Calculated properties

HfSn2 [P6222], (0001) surface, 10.3 Å film / PET-OMAD-S (machine-learned potential) / specific surface energy 1.23 J m⁻²
rhombohedral In7PAs6 [#146], neutral phosphorus-on-indium antisite (site 2 of 3), 28-atom simulation cell / r²SCAN / avg. 1NN radial relaxation around the defect (+ outward, − inward) -0.097 Å / largest displacement magnitude among host-lattice atoms 0.110 Å
Na2K2H3Cl [I4/mmm] / GGA-PBEsol / ΔEf -0.56 eV atom⁻¹
KNaLi6Pb2O8 [P1] / GGA-PBEsol / electron band mass 0.42 m_0
tetragonal ordered Hf0.8Ti0.2N [#139], neutral interstitial oxygen atom, 50-atom simulation cell, with respect to the elemental phases / SevenNet-l3i5 (machine-learned potential) / defect formation enthalpy ΔHf -0.82 eV
trigonal PtCrSb2 [#164], (10-10) surface, 14.3 Å thick layer / GGA-PBEsol / E_vac − EF 4.73 eV
monoclinic HfO2, (010) surface, 5.2 Å thick layer / HSE06 / computed band gap 3.10 eV [experiment: bulk HfO2 (monoclinic, P21/c): band gap = 5.7 eV]
tetragonal NbMo [#141], (110) surface, 9.0 Å thick layer / GGA-PBE (remark: doubtful: the average over energy may be far from the value at the Fermi level itself, and can even change the other way) / mean density of states in a window of roughly ±0.2 eV centred on EF 0.860 states/eV per atom
monoclinic TiMoSi4 [#13] / LDA / mean density of states in a window of roughly ±0.4 eV centred on EF 0.401 states/eV per atom
ordered GaTe0.25Se0.25S0.5, nanosheet / r²SCAN / cell parameter a 3.768 Å / unit-cell parameter b 6.504 Å / mean nearest-neighbour (NN) spacing 2.430 Å / geometric thickness (center to center of the outermost atoms) 4.850 Å / mean bond length at the Ga site for 4-fold coordination 2.451 Å
HgCdSTe [P3m1], (11-20) surface, 6.6 Å film / GGA-PBEsol / electron affinity 4.22 eV
hexagonal NbWSe4 [#187], selenium-site antimony (next to 3 Nb), 1 out of 16 / LDA / mean density of states in a window of roughly ±0.4 eV centred on EF 0.389 states/eV per atom
cubic ordered Mg0.5Cd0.5Ga2O4 [#216], neutral cadmium-on-gallium antisite, 28-atom simulation cell, with respect to the elemental phases / MACE-MPA-0 (machine-learned potential) / defect formation enthalpy ΔHf 3.36 eV
ZnO, slab cut parallel to the (10-10) plane, ca. 11 Å thick, outermost zinc exchanged for cadmium / GGA-PBEsol / ionization potential (IP) 5.13 eV
rhombohedral Na3CuO2 [#167] / PBEsol+U (remark: doubtful) / direction-averaged hole mass mh (harmonic mean) 2.916 m_0
orthorhombic ScPdSb [#44], neutral antimony-on-scandium antisite, biaxially strained by +0.75% in the (110) plane (ordered-cell indices), supercell of 24 atoms / LDA / computed width of the largest electronic gap close to EF 0.325 eV / computed energy gap between occupied and unoccupied states 0.325 eV [experiment: undoped ScPdSb (F-43m): band gap = 0.23 eV]